Computed values

lanthanum copper oxytelluride (P4/nmm) | optB88-vdW | volume 20.6 A^3/atom
chalcopyrite AgAlSe2 (I-42d) | RPBE | volume 26.3 A^3/atom; vs experimental value: volume 23.83 Å³/atom (diffraction)
lutetium nickel borocarbide (I4/mmm) | r2SCAN0 | volume 10.3 A^3/atom
Be3Mn4Si3O12S (P-43n) | LAK | volume 12.4 A^3/atom; vs experimental value: volume 12.14 Å³/atom (diffraction)
lead(II) chromate (P2_1/c) | r²SCAN | volume 14.7 A^3/atom; vs experimental value: volume 14.62 Å³/atom (diffraction)
bismuthyl iodate (Pca2_1) | DFT-LDA | volume 14.0 A^3/atom; vs experimental value: volume 14.96 Å³/atom (296 K, diffraction)
Co3S4 (Fd-3m) | BLYP | volume 15.8 A^3/atom; vs experimental value: volume 14.84 Å³/atom (diffraction)
Ga3Nb5 (I4/mcm) | optB86b-vdW | volume 16.7 A^3/atom; vs experimental value: volume 16.78 Å³/atom (diffraction)